DFT results

## In₇IrVO₈ (space group F-43m)
r²SCAN+U and HSE06 results
remark: signs depend on the cell's orientation
piezoelectric matrix element d14 (strain-charge form): -11.3 pC/N

## Ba₄In₆O₁₃ (space group Iba2)
r²SCAN + SOC results
remark: The undoped crystal's own electrons and holes change the coefficient by 10 μV/K or more up to 10¹⁸ per cm³ at 900 K, and the second set's often at heavier doping and lower temperature too. Those values hang on the gap, and on giving electrons and holes the same relaxation time. r2SCAN usually makes a gap too narrow. HSE06 gives these bands a gap of 1.65 eV
undoped thermopower S at 600 K with relaxation time inversely proportional to the DOS: -672 uV/K
undoped thermopower S at 900 K with relaxation time inversely proportional to the DOS: -445 uV/K

## LaGeS₃ (space group P2₁/c), valence-band holes
HSE06 + SOC results
Seebeck coefficient at 900 K and a carrier concentration of 1e+18 cm⁻³: 670 uV/K
Seebeck coefficient at 900 K and a carrier concentration of 1e+19 cm⁻³: 472 uV/K
Seebeck coefficient at 900 K and a carrier concentration of 1e+20 cm⁻³: 278 uV/K
Seebeck coefficient at 900 K and a carrier concentration of 1e+21 cm⁻³: 108 uV/K

## LiGeBO₄ (space group I-4)
r²SCAN results
remark: signs depend on the cell's orientation
piezoelectric matrix element d14 (strain-charge form): -3.1 pC/N
piezoelectric matrix element d15 (strain-charge form): 2.2 pC/N
piezoelectric matrix element d31 (strain-charge form): 1.1 pC/N
piezoelectric matrix element d36 (strain-charge form): -9.1 pC/N

## Y₄Zr₃O₁₂ (space group P-1), electron transport
HSE06 + SOC results
Seebeck coefficient at 600 K and a carrier concentration of 1e+18 cm⁻³: -680 uV/K
Seebeck coefficient at 600 K and a carrier concentration of 1e+19 cm⁻³: -482 uV/K
Seebeck coefficient at 600 K and a carrier concentration of 1e+20 cm⁻³: -287 uV/K
Seebeck coefficient at 600 K and a carrier concentration of 1e+21 cm⁻³: -113 uV/K

## AgBO2 (space group C2/c), holes
r²SCAN + SOC results
Seebeck coefficient at 600 K and a carrier concentration of 1e+18 cm⁻³: 752 uV/K
Seebeck coefficient at 600 K and a carrier concentration of 1e+19 cm⁻³: 554 uV/K
Seebeck coefficient at 600 K and a carrier concentration of 1e+20 cm⁻³: 357 uV/K
Seebeck coefficient at 600 K and a carrier concentration of 1e+21 cm⁻³: 174 uV/K

## MgV₂O₆ (space group C2/c)
r²SCAN results
remark: without LO-TO splitting
highest Γ-point phonon frequency: 994 1/cm
measured: MgV2O6 (monoclinic brannerite-type, C2/m): highest zone-centre phonon = 922 cm⁻¹ (powder, 300 K, Raman)

## CdS (space group P6₃mc), absolute temperature 300 K
r²SCAN+rVV10 results
frequency at which the normalised accumulated lattice thermal conductivity reaches 50%: 37 1/cm
frequency at which the normalised accumulated lattice thermal conductivity reaches 90%: 74 1/cm

## Ba₂YInTe₅ (space group Cmc2₁)
r²SCAN+rVV10 and r²SCAN results
piezoelectric stress coefficient e33 maximized over crystal orientation: 0.16 C m⁻²
largest longitudinal piezoelectric modulus d: 4.3 pC/N
maximum shear piezoelectric charge constant: 9.8 pC/N
magnitude of the hydrostatic piezoelectric strain constant: 4.3 pC/N
largest longitudinal piezoelectric voltage constant: 34.9 mV m/N
max. thickness-mode k²: 0.4 %

## La₂H₄S (space group R-3m)
r²SCAN results
square root of the per-axis mean-square displacement (MSD) of La at 298 K: 0.072 Å
square root of the per-axis mean-square displacement (MSD) of H at 298 K: 0.159 Å
square root of the per-axis mean-square displacement (MSD) of S at 298 K: 0.086 Å

## defect chalcopyrite ZnIn₂Se₄, valence-band holes
HSE06 + SOC results
Seebeck coefficient at 900 K and a carrier concentration of 1e+18 cm⁻³: 685 uV/K
Seebeck coefficient at 900 K and a carrier concentration of 1e+19 cm⁻³: 488 uV/K
Seebeck coefficient at 900 K and a carrier concentration of 1e+20 cm⁻³: 296 uV/K
Seebeck coefficient at 900 K and a carrier concentration of 1e+21 cm⁻³: 134 uV/K

## HoPS (space group Pnma), absolute temperature 300 K
r²SCAN results
lattice thermal conductivity along the a axis within a single 100 nm grain: 5.1 W/(m K)
κL ∥ b (within one 100 nm grain): 6.3 W/(m K)
lattice contribution to the thermal conductivity along c within one grain of size 100 nm: 2.0 W/(m K)

## ordered SnTe₀.₂₅S₀.₇₅ (space group Pm)
r²SCAN+rVV10 and r²SCAN results
second-order elastic constant C44: 20.0 GPa
second-order elastic constant C55: 20.8 GPa
second-order elastic constant C66: 37.6 GPa
second-order elastic constant C15: -0.9 GPa
second-order elastic constant C25: -0.2 GPa
second-order elastic constant C35: -0.2 GPa

## CsSb(PO₄)₂ (space group P-3)
r²SCAN results
vibrational Helmholtz energy A_vib at 50 K: 88 meV per atom
vibrational Helmholtz energy A_vib at 100 K: 85 meV per atom
vibrational Helmholtz energy A_vib at 200 K: 75 meV per atom
vibrational Helmholtz energy A_vib at 298 K: 59 meV per atom
vibrational Helmholtz energy A_vib at 600 K: -23 meV per atom
vibrational Helmholtz energy A_vib at 1000 K: -184 meV per atom

## ordered Mg₀.₅Zn₀.₅SiP₂ (space group I-4)
r²SCAN results
static dielectric constant κ: 10.7

## ordered BeGe₀.₅Si₀.₅P₂ (space group I-4)
r²SCAN results
remark: signs depend on the cell's orientation
d14 coefficient for second-harmonic generation: 26.6 pm/V
d31 coefficient for second-harmonic generation: -1.04 pm/V

## Heusler Ni₂TaAl
r²SCAN results
zero-point volume expansion: 0.39 % of volume
equilibrium volume at room temperature: 13.20 Å^3/atom
density at room temperature: 10.23 g cm⁻³
static-lattice bulk modulus: 210 GPa
bulk modulus K at T = 0 K: 207 GPa
bulk modulus K at room temperature: 202 GPa

## BaYSe₂F (space group P4/mmm), electron transport
r²SCAN + SOC results
Seebeck coefficient at room temperature and a carrier concentration of 1e+18 cm⁻³: -396 uV/K
Seebeck coefficient at room temperature and a carrier concentration of 1e+19 cm⁻³: -206 uV/K
Seebeck coefficient at room temperature and a carrier concentration of 1e+20 cm⁻³: -66 uV/K

## Pt₂Te₃ (space group R-3m)
r²SCAN+rVV10 results
shortest Pt–Te bond length: 2.61 Å

## ordered Cd₀.₅Zn₀.₅Se (space group P3m1)
r²SCAN+rVV10 results
mean Cd on-site force constant: 103 N/m
mean Zn on-site force constant: 85 N/m
mean Se on-site force constant: 129 N/m

## Ga₅As₂PS₃ (space group Pmm2)
HSE06 results
electronic dielectric constant: 7.23
optical index n: 2.69
n_max − n_min: 0.077
sub-bandgap reflectance: 0.210
electronic dipole polarizability: 39.6 Å³ per formula unit

## YAg₂SbS₄ (space group P2/m)
r²SCAN + SOC results
remark: The undoped crystal's own electrons and holes change the coefficient by 10 μV/K or more up to 10¹⁸ per cm³ at 600 K and up to 10¹⁹ at 900 K, and the second set's often at heavier doping and lower temperature too. Those values hang on the gap, and on giving electrons and holes the same relaxation time. r2SCAN usually makes a gap too narrow. HSE06 gives these bands a gap of 0.79 eV
lowest principal conductivity over scattering time at room temperature without doping: 7.1e-05 ×10¹⁸ per Ω m s
lowest principal conductivity over scattering time at 600 K without doping: 0.026 ×10¹⁸ per Ω m s
lowest principal conductivity over scattering time at 900 K without doping: 0.30 ×10¹⁸ per Ω m s

## AlV₃O₉ (space group C2/c)
r²SCAN results
remark: without LO-TO splitting
highest Γ-point phonon frequency: 1053 1/cm

## Sr4AlNbO8 (space group P21/c)
r²SCAN results
remark: without LO-TO splitting
highest Γ-point phonon frequency: 815 1/cm